{"formula": "zinc-blende GaN", "sg": "F-43m", "expt.": "Knoop hardness = 1830 kgf/mm² (zincblende); GaN (P63mc): transverse speed of sound = 4.44 km/s (from the single-crystal elastic constants); GaN (wurtzite, P63mc): longitudinal speed of sound = 8 km/s, Debye temperature = 600 K", "xc": "MACE-MPA-0 (machine-learned potential)", "Vickers hardness (empirical estimate) [GPa]": 14.78, "longitudinal speed of sound in a polycrystal [km/s]": 6.902, "transverse speed of sound in a polycrystal [km/s]": 4.055, "elastic Debye temperature [K]": 589.8}
{"formula": "Ge5C3", "sg": "P-43m", "xc": "PW91", "remark": "doubtful", "Vickers hardness (empirical estimate) [GPa]": 12.27, "longitudinal speed of sound in a polycrystal [km/s]": 6.211, "transverse speed of sound in a polycrystal [km/s]": 3.849, "elastic Debye temperature [K]": 511.1}
{"formula": "ordered In0.75Ga0.25As", "sg": "P-43m", "xc": "PET-OMat-S (machine-learned potential)", "Vickers hardness (empirical estimate) [GPa]": 4.064, "longitudinal speed of sound in a polycrystal [km/s]": 4.060, "transverse speed of sound in a polycrystal [km/s]": 2.261, "elastic Debye temperature [K]": 246.4}
{"formula": "AlN", "sg": "F-43m", "expt.": "AlN (P63mc): Knoop hardness = 11.8 GPa (ceramic), longitudinal speed of sound = 10.79 km/s (ceramic, average over several tests, plate impact tests), transverse speed of sound = 6.27 km/s (ceramic, hot pressed, 1% porosity); AlN (wurtzite, P63mc): Debye temperature = 1150 K", "xc": "MACE-MPA-0 (machine-learned potential)", "Vickers hardness (empirical estimate) [GPa]": 17.52, "longitudinal speed of sound in a polycrystal [km/s]": 10.66, "transverse speed of sound in a polycrystal [km/s]": 6.043, "elastic Debye temperature [K]": 907.5}
{"formula": "diamond cubic Si", "expt.": "Knoop hardness = 1150 kgf/mm², or 11.28 GPa (diamond, 300 K), longitudinal speed of sound = 9 km/s (cubic), transverse speed of sound = 5.84 km/s, Debye temperature = 645 K (cubic, single crystal)", "xc": "Tersoff (force field)", "Vickers hardness (empirical estimate) [GPa]": 8.626, "longitudinal speed of sound in a polycrystal [km/s]": 8.672, "transverse speed of sound in a polycrystal [km/s]": 4.950, "elastic Debye temperature [K]": 603.3}
{"formula": "ordered In0.75Ga0.25N", "sg": "P-43m", "xc": "PET-OMat-S (machine-learned potential)", "Vickers hardness (empirical estimate) [GPa]": 9.933, "longitudinal speed of sound in a polycrystal [km/s]": 5.745, "transverse speed of sound in a polycrystal [km/s]": 3.170, "elastic Debye temperature [K]": 427.3}
{"formula": "Al4PN3", "sg": "P-43m", "xc": "PBE+D3", "remark": "doubtful", "Vickers hardness (empirical estimate) [GPa]": 12.36, "longitudinal speed of sound in a polycrystal [km/s]": 9.383, "transverse speed of sound in a polycrystal [km/s]": 5.277, "elastic Debye temperature [K]": 747.7}
{"formula": "zinc-blende AlAs", "sg": "F-43m", "expt.": "microindentation hardness = 4.8 GPa, longitudinal speed of sound = 5.7 km/s (approximate, derived from GaAs/AlAs superlattice line frequencies with elastic model, along growth axis, Raman folded acoustic phonons), Debye temperature = 417 K (cubic, 300 K)", "xc": "PET-MAD-S 1.6 (machine-learned potential)", "Vickers hardness (empirical estimate) [GPa]": 6.041, "longitudinal speed of sound in a polycrystal [km/s]": 5.737, "transverse speed of sound in a polycrystal [km/s]": 3.292, "elastic Debye temperature [K]": 383.3}
{"formula": "CSi5N8", "sg": "F-43m", "xc": "PET-OMAD-S (machine-learned potential)", "Vickers hardness (empirical estimate) [GPa]": 27.05, "longitudinal speed of sound in a polycrystal [km/s]": 11.68, "transverse speed of sound in a polycrystal [km/s]": 6.652, "elastic Debye temperature [K]": 1112}
{"formula": "gray tin (Sn)", "expt.": "Debye temperature = 210 K (gray); Sn (I41/amd): longitudinal speed of sound = 3.3 km/s (isotropic), transverse speed of sound = 1.67 km/s (298 K); Sn (body-centred tetragonal, I41/amd): Knoop hardness = 7 kgf/mm²", "xc": "SevenNet-0 (machine-learned potential)", "Vickers hardness (empirical estimate) [GPa]": 1.795, "longitudinal speed of sound in a polycrystal [km/s]": 3.125, "transverse speed of sound in a polycrystal [km/s]": 1.487, "elastic Debye temperature [K]": 149.9}
{"formula": "In4P3N", "sg": "P-43m", "xc": "GFN1-xTB (tight binding)", "Vickers hardness (empirical estimate) [GPa]": 3.731, "longitudinal speed of sound in a polycrystal [km/s]": 4.548, "transverse speed of sound in a polycrystal [km/s]": 2.257, "elastic Debye temperature [K]": 260.6}
{"formula": "zinc-blende GaSb", "sg": "F-43m", "expt.": "microindentation hardness = 469 kgf/mm² (zinc blende, 20 g load, PMT-3 microhardness tester), longitudinal speed of sound = 4.3 km/s, transverse speed of sound = 2.52 km/s, Debye temperature = 274 K (zincblende, 200 K, calorimetric)", "xc": "PBEsol", "Vickers hardness (empirical estimate) [GPa]": 4.644, "longitudinal speed of sound in a polycrystal [km/s]": 4.067, "transverse speed of sound in a polycrystal [km/s]": 2.351, "elastic Debye temperature [K]": 254.2}
{"formula": "zinc-blende InSb", "sg": "F-43m", "expt.": "Knoop hardness = 223 kgf/mm² (zincblende, 300 K), longitudinal speed of sound = 3.8 km/s, transverse speed of sound = 1.91 km/s (293 K), Debye temperature = 202 K", "xc": "PBEsol", "Vickers hardness (empirical estimate) [GPa]": 3.031, "longitudinal speed of sound in a polycrystal [km/s]": 3.509, "transverse speed of sound in a polycrystal [km/s]": 1.909, "elastic Debye temperature [K]": 192.6}
{"formula": "InB3P4", "sg": "P-43m", "xc": "PBEsol", "remark": "doubtful", "Vickers hardness (empirical estimate) [GPa]": 10.70, "longitudinal speed of sound in a polycrystal [km/s]": 7.556, "transverse speed of sound in a polycrystal [km/s]": 4.288, "elastic Debye temperature [K]": 580.8}
{"formula": "In4Sb3P", "sg": "P-43m", "xc": "LDA", "Vickers hardness (empirical estimate) [GPa]": 3.550, "longitudinal speed of sound in a polycrystal [km/s]": 3.804, "transverse speed of sound in a polycrystal [km/s]": 2.031, "elastic Debye temperature [K]": 214.7}
{"formula": "diamond-cubic Ge", "expt.": "Knoop hardness = 7.65 GPa, longitudinal speed of sound = 5400 m/s (low frequency), transverse speed of sound = 3.207 km/s (cubic, 0 K), Debye temperature = 370 K (diamond, 0 K)", "xc": "GFN1-xTB (tight binding)", "Vickers hardness (empirical estimate) [GPa]": 4.920, "longitudinal speed of sound in a polycrystal [km/s]": 4.776, "transverse speed of sound in a polycrystal [km/s]": 2.567, "elastic Debye temperature [K]": 294.2}
{"formula": "3C-SiC", "sg": "F-43m", "expt.": "microindentation hardness = 2500 kgf/mm², or 24.52 GPa (β, cubic), longitudinal speed of sound = 11.2 km/s (cubic), Debye temperature = 1200 K (3C, quoted as acoustic-phonon Debye temperature, approximate); SiC (phase not stated): transverse speed of sound = 7.3 km/s", "xc": "MACE-MPA-0 (machine-learned potential)", "Vickers hardness (empirical estimate) [GPa]": 24.01, "longitudinal speed of sound in a polycrystal [km/s]": 11.66, "transverse speed of sound in a polycrystal [km/s]": 7.099, "elastic Debye temperature [K]": 1065}
{"formula": "zinc-blende InN", "expt.": "InN (P63mc): Debye temperature = 660 K (calorimetric, fit over narrow temperature range, heat capacity Debye fit); InN (wurtzite, P63mc): Knoop hardness = 1140 kgf/mm²", "xc": "PET-MAD-S 1.6 (machine-learned potential)", "Vickers hardness (empirical estimate) [GPa]": 8.002, "longitudinal speed of sound in a polycrystal [km/s]": 5.521, "transverse speed of sound in a polycrystal [km/s]": 2.779, "elastic Debye temperature [K]": 371.4}
{"formula": "zinc-blende GaAs", "sg": "F-43m", "expt.": "microindentation hardness = 7.5 GPa, longitudinal speed of sound = 5.24 km/s, transverse speed of sound = 3.35 km/s (single crystal, 300 K, piezoelectrically active shear mode), Debye temperature = 360 K (300 K)", "xc": "GFN1-xTB (tight binding)", "Vickers hardness (empirical estimate) [GPa]": 4.505, "longitudinal speed of sound in a polycrystal [km/s]": 4.374, "transverse speed of sound in a polycrystal [km/s]": 2.445, "elastic Debye temperature [K]": 280.7}
{"formula": "ordered InAs0.75P0.25", "sg": "P-43m", "xc": "MACE-MPA-0 (machine-learned potential)", "Vickers hardness (empirical estimate) [GPa]": 3.401, "longitudinal speed of sound in a polycrystal [km/s]": 4.109, "transverse speed of sound in a polycrystal [km/s]": 2.093, "elastic Debye temperature [K]": 227.6}
{"formula": "zinc-blende Sn0.5Ge0.5", "xc": "PBE", "Vickers hardness (empirical estimate) [GPa]": 4.428, "longitudinal speed of sound in a polycrystal [km/s]": 4.007, "transverse speed of sound in a polycrystal [km/s]": 2.348, "elastic Debye temperature [K]": 249.8}
{"formula": "ordered InSb0.25As0.75", "sg": "P-43m", "xc": "PBEsol", "remark": "doubtful", "Vickers hardness (empirical estimate) [GPa]": 2.494, "longitudinal speed of sound in a polycrystal [km/s]": 3.619, "transverse speed of sound in a polycrystal [km/s]": 1.716, "elastic Debye temperature [K]": 185.3}
{"formula": "ordered In0.75Ga0.25Sb", "sg": "P-43m", "xc": "PET-OMat-S (machine-learned potential)", "Vickers hardness (empirical estimate) [GPa]": 2.822, "longitudinal speed of sound in a polycrystal [km/s]": 3.392, "transverse speed of sound in a polycrystal [km/s]": 1.867, "elastic Debye temperature [K]": 189.6}
{"formula": "Sn7Si", "sg": "P-43m", "xc": "LDA", "remark": "doubtful", "Vickers hardness (empirical estimate) [GPa]": 2.651, "longitudinal speed of sound in a polycrystal [km/s]": 3.580, "transverse speed of sound in a polycrystal [km/s]": 1.750, "elastic Debye temperature [K]": 186.1}
{"formula": "InB3N4", "sg": "P-43m", "xc": "GFN1-xTB (tight binding)", "Vickers hardness (empirical estimate) [GPa]": 18.68, "longitudinal speed of sound in a polycrystal [km/s]": 8.972, "transverse speed of sound in a polycrystal [km/s]": 4.904, "elastic Debye temperature [K]": 807.3}
{"formula": "Ge7C", "sg": "P-43m", "xc": "MACE-MPA-0 (machine-learned potential)", "Vickers hardness (empirical estimate) [GPa]": 4.380, "longitudinal speed of sound in a polycrystal [km/s]": 4.645, "transverse speed of sound in a polycrystal [km/s]": 2.312, "elastic Debye temperature [K]": 285.0}
{"formula": "zinc-blende SnC", "xc": "PET-OMat-S (machine-learned potential)", "Vickers hardness (empirical estimate) [GPa]": 13.24, "longitudinal speed of sound in a polycrystal [km/s]": 5.969, "transverse speed of sound in a polycrystal [km/s]": 3.640, "elastic Debye temperature [K]": 471.1}
{"formula": "In4AsN3", "sg": "P-43m", "xc": "r²SCAN", "Vickers hardness (empirical estimate) [GPa]": 6.221, "longitudinal speed of sound in a polycrystal [km/s]": 4.997, "transverse speed of sound in a polycrystal [km/s]": 2.516, "elastic Debye temperature [K]": 318.3}
{"formula": "C", "sg": "Fd-3m", "expt.": "Vickers hardness = 7000 kgf/mm² (diamond), longitudinal speed of sound = 18000 m/s, or 18 km/s (diamond), transverse speed of sound = 12.8 km/s (diamond), Debye temperature = 1860 K (diamond)", "xc": "CHGNet 0.3.0 (machine-learned potential)", "Vickers hardness (empirical estimate) [GPa]": 37.09, "longitudinal speed of sound in a polycrystal [km/s]": 13.58, "transverse speed of sound in a polycrystal [km/s]": 8.378, "elastic Debye temperature [K]": 1540}
{"formula": "zinc-blende InP", "sg": "F-43m", "expt.": "microindentation hardness = 4.1 GPa, longitudinal speed of sound = 5.13 km/s, transverse speed of sound = 3.08 km/s, Debye temperature = 425 K (quoted as acoustic-phonon Debye temperature, approximate)", "xc": "Vashishta (force field)", "Vickers hardness (empirical estimate) [GPa]": 4.575, "longitudinal speed of sound in a polycrystal [km/s]": 4.850, "transverse speed of sound in a polycrystal [km/s]": 2.515, "elastic Debye temperature [K]": 285.6}
{"formula": "SnGe7", "sg": "P-43m", "xc": "MACE-MPA-0 (machine-learned potential)", "Vickers hardness (empirical estimate) [GPa]": 4.923, "longitudinal speed of sound in a polycrystal [km/s]": 4.528, "transverse speed of sound in a polycrystal [km/s]": 2.486, "elastic Debye temperature [K]": 283.4}
{"formula": "InAs", "sg": "Pa-3", "expt.": "InAs (F-43m): microindentation hardness = 380 kgf/mm², longitudinal speed of sound = 4.35 km/s, transverse speed of sound = 2.35 km/s; InAs (sphalerite, F-43m): Debye temperature = 249 K", "xc": "r²SCAN+rVV10", "Vickers hardness (empirical estimate) [GPa]": 4.714, "longitudinal speed of sound in a polycrystal [km/s]": 4.061, "transverse speed of sound in a polycrystal [km/s]": 2.260, "elastic Debye temperature [K]": 253.7}